- trigonal Ge₂SbGaTe₅ (P3m1, no. 156), +0.75% biaxial strain in the (0001) plane: rev-vdW-DF2 density of electronic states g(E) within roughly 0.2 eV on either side of the Fermi level 0.279 states/eV per atom, strain energy 0.583 meV atom⁻¹, average in-plane stress (tensile positive) 0.486 GPa
- W (Im-3m), -3% biaxial strain in the (001) plane: r2SCAN density of electronic states g(E) within roughly 0.2 eV on either side of the Fermi level 0.420 states/eV per atom, Fermi velocity averaged over the Fermi surface 8.914 10⁵ m/s, strain energy 57.57 meV atom⁻¹, average in-plane stress (tensile positive) -20.83 GPa
- tetragonal dicobalt boride (I4/mcm, no. 140): r2SCAN density of electronic states g(E) within roughly 0.2 eV on either side of the Fermi level 0.599 states/eV per atom, spin polarization near the Fermi level -67.53 %, largest single-site spin moment (m_max) 1.431 Bohr magnetons [experimental value: ordered moment = 0.76 μB (tetragonal I4/mcm, for Co, magnetization)]
- IrAuGe2 (Pmn21): SCAN density of electronic states g(E) within roughly 0.2 eV on either side of the Fermi level 0.305 states/eV per atom